Simulation summary

Rh4Cu2In2BC [I4/mmm], +4.5% [110]/[001] shear strain / HSE12 / calculated band gap: 0.00 eV
Mn2W7 [P-3m1] / optPBE-vdW / magnetic moment per atom: 0.28 Bohr magnetons per atom
CH7N7O4 [Pc], at p = 1.5 GPa / CHGNet 0.3.0+D3(BJ) (machine-learned potential) (remark: doubtful: it relaxed to a cell whose proportions differ from the given one's by over 8%) / V/N: 8.2 Å³ per atom; vs lab value: CH7N7O4 (Pc) at ambient pressure: volume = 9.59 Å³/atom (293 K, diffraction)
GdNi4In [F-43m], in the UNi4In lattice / DFT (PBEsol) / average DOS within approximately ±0.2 eV of the Fermi level: 0.658 states/eV per atom / spin polarisation near the Fermi level: 2.91 % / largest on-site spin moment: 6.775 μ_B